Calculated properties

According to DFT (PBEsol), the (11-20) surface of CoCu in P-6m2 (6.1 Å film) has an average DOS within approximately ±0.2 eV of the Fermi level of 1.123 states/eV per atom and a maximum local spin moment of 1.809 μ_B. At the DFT (PBEsol) level, the point defect Va_Si⁰ in FeSi-type CoSi (32 atoms per supercell) shows a mean radial displacement of the defect's first coordination shell (positive outward) of -0.018 Å and a maximum host-atom displacement of 0.083 Å. At the DFT (PBE) level, AgCl4Li2Na in R3m shows an electron band mass of 0.51 m_e. According to PET-MAD-S 1.6 (machine-learned potential), Au3PS3 in R3c has a volume of 22 Å3/atom. According to mBJ, Pb substituting for Al (site 2 of 2) in Al2B3N5 in R3m (1 in 8) has a net spin magnetic moment per cell of 1 μ_B and a maximum local spin moment of 0.313 μ_B. At the r2SCAN+D3(BJ) level, a (1 1 0)-oriented surface of ClCsITl in P4mm (6.8 Å thick film) shows a calculated band gap E_g of 3.9 eV. According to MACE-MPA-0 (machine-learned potential), a neutral N vacancy in Si2N2O in Cmc21 (30-atom cell, from the pure elements) has a formation energy of 4.8 eV. When In0.5Al0.5N (alloy, wurtzite, P63mc) is measured, the optical gap is 2.56 eV (film, sputtered on sapphire, degenerate n-type 10^20-10^21 cm-3, Burstein-Moss shifted). According to PBEsol0, the point defect C_N (next to 4 Al) in ordered In0.5Al0.5N in P3m1 (6.25% C substitution) (remark: doubtful) has a calculated widest DOS gap near the Fermi level E_F of 1.582 eV and a net spin magnetic moment per cell of 1 μ_B. At the PET-OMat-S+D3(BJ) (machine-learned potential) level, Al3As3In3P2Sb in P31m shows a bulk modulus B of 63 GPa. According to GFN1-xTB (tight binding), the point defect Si_C⁰ in CSi7 in P-4m2 (32 atoms per supercell) has an average DOS within approximately ±0.4 eV of the Fermi level of 0.103 states/eV per atom. According to PET-OMat-S (machine-learned potential), the point defect Co_Ir in Al2IrRhRu2Ti2 in I4mm (site fraction 1/4) has a ΔE_sub of 1.0 eV. According to PBE+D3(BJ), a (1 1 0)-oriented surface of Ba2S3 in I41md (6.5 Å thick film) has an electron affinity of 2.3 eV. At the rigid-ion Morse (force field) level, the (111) surface of Cu2O in Pn-3m (7.4 Å film) shows a specific surface energy of 0.7 J m-2. As measured, GeS2 (I-42d) has a volume of 22.88 Å³/atom (diffraction). According to DFT (LDA), GeS2 in P42/nmc has a volume of 21 Å3/atom. According to DFT (PBE), a (0 0 1)-oriented surface of IIn in Cmcm (9.3 Å thick film) has an ionization potential (IP) of 5.2 eV. According to DFT (PBE), the point defect Li_i⁰ in CSn in P63mc (48-atom simulation cell, Sn-rich chemical potentials) (remark: doubtful: it includes the strain energy of another functional's geometry) has a formation energy of 1.1 eV. At the DFT (r2SCAN) level, CSTi2 in P63/mmc shows a ΔH_f of -1.5 eV per atom. According to DFT (PBE), ordered Ga0.5In0.5As0.5Sb0.5 in P3m1 has a cell parameter a of 4.373 Å, a c lattice constant of 7.204 Å, a theoretical density of 5.305 g/cm3, an average nearest-neighbour interatomic distance of 2.595 Å and a smallest interatomic separation of 2.505 Å. According to hybrid DFT (HSE06), Cd2HgZnS4 in P3m1 has a calculated widest DOS gap near the Fermi level E_F of 1.734 eV and a calculated electronic gap between occupied and empty levels of 1.734 eV. According to PET-OMAD-S+D3(BJ) (machine-learned potential), a 2D sheet of ordered In0.5Ga0.5S in R3m (thickness 1 layer) has a cleavage energy E_cl of 0.4 J m-2. At the DFT (r2SCAN) level, GeS6Si2 in C2 (remark: doubtful) shows a harmonic average of the effective mass of holes over crystal directions of 2.804 m_e. At the DFT (LDA) level, KPb in P4/mmm (remark: doubtful: it includes the strain energy of another functional's geometry) shows a mixing enthalpy (reference states: K and Pb, both in space group Fm-3m) of -111.4 meV atom⁻¹. At the PW91 level, the point defect In_Ag⁰ in Ag4InY in F-43m (24-atom cell, chemical potentials of the pure elements) (remark: doubtful: it includes the strain energy of another functional's geometry) shows a formation energy of 1.1 eV. According to SevenNet-l3i5 (machine-learned potential), ordered Sc0.6In0.4N in C2/m has a ΔH_f of -1.0 eV per atom. According to LDA (VWN), a (10-10)-oriented surface of Al2Si in P-3m1 (12.3 Å thick film) (remark: doubtful: it includes the strain energy of another functional's geometry) has a specific surface energy of 1.0 J m-2. According to DFT (PBE), ZnSiN2 in P3m1 has a volume of 11 Å3/atom. At the DFT (PBEsol) level, the point defect Sb_Si in 3C-CSi in F-43m (site fraction 1/16) shows a cell parameter a of 4.397 Å, an average nearest-neighbor distance at the 4-coordinate dopant site of 2.083 Å and a per-atom volume change ΔV/V_0 of 2.639 %. According to DFT (PBEsol), a (110) surface slab of AsGa (~10 Å thick, outermost As replaced by P) has an ionization potential (IP) of 5.1 eV. At the rev-vdW-DF2 level, the point defect S_Se in Se2Si in C2/c (site fraction 1/24) shows a cell parameter a of 11.12 Å, a unit-cell parameter b of 5.949 Å, a c lattice constant of 5.881 Å, an average nearest-neighbor distance at the 2-coordinate dopant site of 2.161 Å and a per-atom volume change ΔV/V_0 of -0.538 %. According to PW91, the (110) surface of MnFePdNi in P4mm (3.8 Å film) (remark: doubtful: it includes the strain energy of another functional's geometry) has a specific surface energy of 1.9 J m-2. At the optB88-vdW level, a (0 1 0)-oriented surface of FeMoP in Pnma (7.3 Å thick film) (remark: doubtful) shows an average DOS within approximately ±0.2 eV of the Fermi level of 1.097 states/eV per atom. According to DFT (PBEsol), a (11-20) surface slab of BiTe2Tl (~11 Å thick, outermost Bi replaced by Sb) has an ionization potential (IP) of 4.4 eV.